DFT results

tetragonal RhTa5B4 (P4/mnc, no. 128)
functional: PBE
net magnetic moment μ: 0.00 μ_B/atom

BiVO4 (P2/c)
functional: PBE
volumetric mass density: 6.51 g/cm3
signed distance to the hull of all other phases (positive above): 120 meV per atom
E_coh per atom: 5.26 eV per atom
experiment: BiVO4 (pucherite, Pbcn): density 6.63 g/cm³ (calculated from unit cell, X-ray)

monoclinic CdZnO4H4 (P2_1, no. 4), spin polarization neglected
functional: r2SCAN+D4
enthalpy of formation: -1.22 eV per atom

Li7Cu2Ga (Imma)
functional: r2SCAN
volumetric mass density: 2.74 g/cm3
E_coh per atom: 2.22 eV per atom
electronic density of states at the Fermi level N(E_F): 0.40 per eV per atom

monoclinic InSc2KTe4 (C2/m, no. 12)
functional: r2SCAN+rVV10
average volume per atom: 31.1 Å3/atom

orthorhombic FeGaO3 (Pna21)
functional: r2SCAN+U
theoretical smallest direct band-gap energy E_g,dir: 2.79 eV
experiment: FeGaO3 (rhombohedral, R3c): band gap 2.26 eV (film, nanostructure, UV-vis absorption)

Ti2TaNb2Ru5 (R-3m)
functional: PBE
theoretical energy band gap: 0.00 eV

tetragonal AlVTi4Te2 (I4/mcm, no. 140)
functional: r2SCAN
highest magnetic moment on any atom: 1.40 μB
saturation magnetization: 0.00 T
unsigned degree of spin polarisation at E_F: 0.0 %